At the MACE-MPA-0+D3(BJ) (machine-learned potential) level, ScIn₃Ga₂N₆ (#156) (remark: without LO-TO splitting) shows a maximum zone-center phonon frequency (no LO-TO splitting) of 645 cm^-1.
At the HSE06 level, Na₂BaSrSb₂ (#115) (with the lattice vectors of Na₂BaSrAs₂) (remark: without LO-TO splitting) shows a maximum zone-center phonon frequency (no LO-TO splitting) of 192 cm^-1.
According to r²SCAN, Ba₄P₂O (#64) ((001)-plane biaxial strain: +1%, cell clamped out of plane) (remark: without LO-TO splitting) has a maximum zone-center phonon frequency (no LO-TO splitting) of 376 cm^-1.
In experiments on unstrained CdTe (F-43m), the highest zone-centre phonon is 141 cm⁻¹ (Raman scattering). According to Stillinger-Weber (force field), cinnabar-phase CdTe (under uniaxial strain of +0.5% in the [11̄00] direction) (remark: without LO-TO splitting) has a maximum zone-center phonon frequency (no LO-TO splitting) of 142 cm^-1.
According to PBEsol, Mg₃ZnSe₂Te₂ (#160) (remark: without LO-TO splitting) has a maximum zone-center phonon frequency (no LO-TO splitting) of 313 cm^-1.
According to BEEF-vdW, RbNa₂P (#166) (remark: without LO-TO splitting) has a maximum zone-center phonon frequency (no LO-TO splitting) of 214 cm^-1.
According to r²SCAN, In4Al4NAs7 (R3m) (remark: without LO-TO splitting) has a maximum zone-center phonon frequency (no LO-TO splitting) of 706 cm^-1.
According to PBEsol, Cs₂NaRhCl₆ (#225) (remark: without LO-TO splitting) has a maximum zone-center phonon frequency (no LO-TO splitting) of 318 cm^-1.
According to PBEsol, PbGe₂Te₃ (#8) (remark: without LO-TO splitting) has a maximum zone-center phonon frequency (no LO-TO splitting) of 139 cm^-1.
At the SevenNet-0 (machine-learned potential) level, Zr₂InN (#166) (remark: without LO-TO splitting) shows a maximum zone-center phonon frequency (no LO-TO splitting) of 416 cm^-1.
At the PBEsol level, V2NP (P63/mmc) (remark: without LO-TO splitting) shows a maximum zone-center phonon frequency (no LO-TO splitting) of 594 cm^-1.
According to PBEsol, Al₅N₂P₂As (#160) (under uniaxial strain of -1% in the [11̄00] direction) (remark: without LO-TO splitting) has a maximum zone-center phonon frequency (no LO-TO splitting) of 699 cm^-1.
According to r²SCAN, ordered Hg₀.₇₅Zn₀.₂₅Se (#160) (remark: without LO-TO splitting) has a maximum zone-center phonon frequency (no LO-TO splitting) of 215 cm^-1.
According to PBEsol, TiCu₂Sn (#139) (remark: without LO-TO splitting) has a maximum zone-center phonon frequency (no LO-TO splitting) of 247 cm^-1.
At the PBEsol level, ScGaAlN₃ (#44) (remark: without LO-TO splitting) shows a maximum zone-center phonon frequency (no LO-TO splitting) of 633 cm^-1.
According to r²SCAN, RbLiGeF6 (P312) (remark: without LO-TO splitting) has a maximum zone-center phonon frequency (no LO-TO splitting) of 612 cm^-1.
According to PET-MAD-S 1.6 (machine-learned potential), A15 V3Ga (Pm-3n) (remark: without LO-TO splitting) has a maximum zone-center phonon frequency (no LO-TO splitting) of 251 cm^-1.
According to PBEsol, Ca3ZnO (Pm-3m) (remark: without LO-TO splitting) has a maximum zone-center phonon frequency (no LO-TO splitting) of 277 cm^-1.
According to r²SCAN, PdB (#63) (remark: without LO-TO splitting) has a maximum zone-center phonon frequency (no LO-TO splitting) of 907 cm^-1.
At the r²SCAN level, ordered Hf₀.₇₅Ti₀.₂₅O₂ (#121) (remark: without LO-TO splitting) shows a maximum zone-center phonon frequency (no LO-TO splitting) of 755 cm^-1.
When unstrained TeO2 (alpha-TeO2 tetragonal, P41212) is measured, the highest zone-centre phonon is 784 cm⁻¹ (single crystal, polarized Raman). According to PBEsol, γ-TeO₂ (#19) (under uniaxial strain of -3.6% in the [100] direction, other dimensions fixed) (remark: without LO-TO splitting) has a maximum zone-center phonon frequency (no LO-TO splitting) of 779 cm^-1.
At the SevenNet-l3i5 (machine-learned potential) level, SrTiPt (P4/nmm) (remark: without LO-TO splitting) shows a maximum zone-center phonon frequency (no LO-TO splitting) of 208 cm^-1.
At the PET-OMAD-S+D3(BJ) (machine-learned potential) level, Al₂InGa₂As₅ (#8) (under biaxial strain of +2.4% in the (010) plane) (remark: without LO-TO splitting) shows a maximum zone-center phonon frequency (no LO-TO splitting) of 349 cm^-1.
According to MACE-MPA-0 (machine-learned potential), MoVSi (#129) (remark: without LO-TO splitting) has a maximum zone-center phonon frequency (no LO-TO splitting) of 334 cm^-1.
At the EAM (force field) level, Ti₂CuNi₃Al₂ (#115) (remark: without LO-TO splitting) shows a maximum zone-center phonon frequency (no LO-TO splitting) of 309 cm^-1.
At the HSE06 level, ordered Sn₀.₅Ge₀.₅P (#122) (remark: without LO-TO splitting) shows a maximum zone-center phonon frequency (no LO-TO splitting) of 373 cm^-1.
At the r²SCAN level, Hf2N2Se (P63/mmc) (+1.5% biaxial strain in the (0001) plane, other dimensions held) (remark: without LO-TO splitting) shows a maximum zone-center phonon frequency (no LO-TO splitting) of 648 cm^-1.
At the r²SCAN level, CoPt2Al4 (R-3m) (-1.2% biaxial strain in the (0001) plane) (remark: without LO-TO splitting) shows a maximum zone-center phonon frequency (no LO-TO splitting) of 358 cm^-1.
At the PBEsol level, AgMg2GaTe4 (I-42m) (remark: without LO-TO splitting) shows a maximum zone-center phonon frequency (no LO-TO splitting) of 260 cm^-1.
According to r²SCAN+rVV10, ordered Ge₀.₂₅Sn₀.₇₅O (#38) (remark: without LO-TO splitting) has a maximum zone-center phonon frequency (no LO-TO splitting) of 492 cm^-1.
According to rVV10, CdAl₂SnO₆ (#164) (remark: without LO-TO splitting) has a maximum zone-center phonon frequency (no LO-TO splitting) of 829 cm^-1.
At the r²SCAN+D3(BJ)-ATM level, ordered Mg₀.₅Zn₀.₅O (#26) (remark: without LO-TO splitting) shows a maximum zone-center phonon frequency (no LO-TO splitting) of 564 cm^-1.